Simulation summary

According to DFT (PBE), Mg2CdZnO4 (P4/mmm) (-1% biaxial strain in the (100) plane) has a c of 4.411 Å, a crystal density of 5.509 g/cm³, an average nearest-neighbour interatomic distance of 2.205 Å, a shortest O nearest-neighbour distance of 2.205 Å, a maximum first-shell bond length around oxygen of 2.250 Å and an ε<sub>⊥</sub> (normal to the (100) plane) of 0.992 %.
At the SevenNet-l3i5 (machine-learned potential) level, SnGeO<sub>4</sub> (Cmmm) (at 2.5 GPa) shows an atomic volume of 11.0 Å³ per atom.
According to PET-MAD-S 1.6 (machine-learned potential), α-CsPbI3 (Pm-3m) has an atomic volume of 51.1 Å³ per atom. As measured, CsPbI3 (Pnma) has a volume of 44.51 Å³/atom (295 K, diffraction).
At the MACE-MPA-0 (machine-learned potential) level, Ru2CoNiSi8 (C2/m) shows a Hill shear modulus of 47.92 GPa, an E<sub>Hill</sub> of 131.8 GPa, a Hill-averaged Poisson ratio of 0.375, an isotropic aggregate V<sub>P</sub> of 6.684 km/s, a speed of sound (shear waves, polycrystal) of 2.991 km/s and a θ<sub>D</sub> from the mean sound velocity of 416.2 K.